First-principles data

compound	symmetry	system	method	result	expt.
monoclinic Ti3SeS2	Cm, No. 8	[100] axis strained uniaxially by +0.8%	PBEsol	strain-induced change in total energy 0.886 meV/atom; axial stress under uniaxial loading (tensile positive) 2.361 GPa	-
tetragonal LaTaO4	P-4m2, No. 115	-	PET-MAD-S 1.6 (machine-learned potential)	mean atomic volume 12.4 Å3/atom	LaTaO4 (Cmc21): volume = 13.61 Å³/atom (diffraction)
orthorhombic ordered AlP0.5As0.25Sb0.25	Pmm2, No. 25	-	GFN1-xTB (tight binding)	mean atomic volume 22.2 Å3/atom	-
CuAu-ordered GaAs0.5P0.5	P-4m2, No. 115	-	PBE	calculated VBM–CBM gap 0.81 eV	GaAs0.5P0.5 (alloy, F-43m): band gap = 2.0 eV (300 K)